Computed values

formula, space group, system, method, remark, calculated lowest direct bandgap [eV], experiment
tin dioxide, No. 182, -, TPSS, -, 2.199, SnO2 (P42/mnm): band gap 3.7 eV (n-type)
Al1 Ga1 O3, No. 155, (10-10) plane strained biaxially by -1.2%, DFT (r2SCAN), -, 5.226, "Al1 Ga1 O3 (alloy, R-3c): band gap 6.45 eV (film, XPS energy-loss onset)"
Al2 Ga3 In1 P6, No. 6, +1% axial strain in the [010] direction, HSE06@PBE, -, 2.242, -
Al3 Ga1 In2 N6, No. 156, -, PBEsol0, -, 2.808, -
Ba2 I2 S1, No. 72, -3% axial strain in the [010] direction, HSE06@PBE, -, 3.841, -
Ba2 O6 Ti1 Zr1, No. 123, "ε = +2.4% along [110], all other strain components zero", rev-vdW-DF2, -, 1.885, -
As2 Ga3 P1, No. 8, +1% axial strain in the [010] direction, HSE06@PBE, -, 1.269, -
Cu2 Ga1 In1 O4, No. 164, -2% axial strain in the [0001] direction, DFT (LDA), -, 1.137, -
WMoSSe3, P3m1, -, GFN1-xTB (tight binding), -, 1.524, -
Ge1 O4 Si1, No. 113, +1.5% axial strain in the [001] direction, DFT-PBEsol, -, 2.799, -
Au3 Cu5 O4, No. 5, -, DFT (r2SCAN), -, 0.496, -
arsenic trioxide, No. 43, -, GLLB-SC, -, 5.809, "As2O3 (monoclinic, P21/c): band gap 4.0 eV"
Hf1 O8 Ti1 Zr2, No. 121, -0.75% axial strain in the [001] direction, GLLB-SC, -, 5.821, -
Ga4Te3S, P3m1, -1% biaxial strain in the (0001) plane, PBE+D3, -, 0.560, -
Hf1 O6 Sn2 Ti1, No. 123, -, DFT (LDA), -, 1.109, -
Al1 As4 Ga3, No. 38, -, PBE+D3(BJ), -, 0.391, "Ga0.75Al0.25As (alloy, F-43m): band gap 1.81 eV (film, 300 K, direct, reflectivity)"
tetragonal magnesium fluoride, -, at p = 5 GPa, GW (G0W0 from PBE), -, 11.78, MgF2 (P42/mnm) at ambient pressure: band gap 12.4 eV (reflectance)
wurtzite gallium nitride, No. 186, +1% axial strain in the [1-100] direction, PBE0@PBE, -, 3.799, "unstrained GaN (2H, P63mc): band gap 3.4 eV"
Hf2 O8 Si1 Sn1, No. 35, lattice fixed to that of SnGe2SiO8, HSEsol, -, 5.360, -
rutile-type ZrO2, P42/mnm, -, r2SCAN+rVV10, -, 4.071, "ZrO2 (monoclinic, P21/c): smallest direct gap 5.3 eV (electron energy loss spectroscopy)"
Se1 Te1 W1, -, two-dimensional structure, hybrid DFT (HSE06), -, 2.007, -
Cd1 O3 Zn2, No. 156, -, DFT-PBE, doubtful: the gap is so narrow that the bands may be crossed or inverted, 0.082, -
Se1 Te1 Zn2, No. 156, "-1.5% biaxial strain in (11-20), no Poisson relaxation", DFT-PBE, -, 0.614, "unstrained ZnSe0.5Te0.5 (alloy, F-43m): band gap 2.12 eV"
Bi3 Ge1 S7 Sb1, No. 156, -, HSE06@PBE, -, 1.121, -
MgZn4S5, R3m, +1.5% biaxial strain in the (0001) plane, PBE0, -, 3.891, -
titanium dioxide, No. 137, -, HSE03, -, 3.790, "TiO2 (anatase, I41/amd): smallest direct gap 3.98 eV (experiment quoted from earlier work)"
ilmenite-type cadmium metastannate, -, lattice fixed to that of CaSnO3, HSE06@PBE, -, 2.653, "unstrained CdSnO3 (ilmenite, R-3): band gap 3.07 eV"
As1 Ba1 Cd2 P1, No. 99, -, hybrid DFT (HSE06), -, 1.135, -
WMo3S8, Pmm2, -1.2% biaxial strain in the (010) plane, HSE06@PBE, -, 1.823, -
Ge2 Sc2 Te5, No. 164, (0001) plane strained biaxially by +1.2%, hybrid DFT (HSE06), -, 1.051, -
C2 Li1 Na1, No. 15, (001) plane strained biaxially by +1.5%, rev-vdW-DF2, -, 3.614, -
O6 Pb2 Sn1 Ti1, No. 160, -, DFT-PBE, -, 2.571, -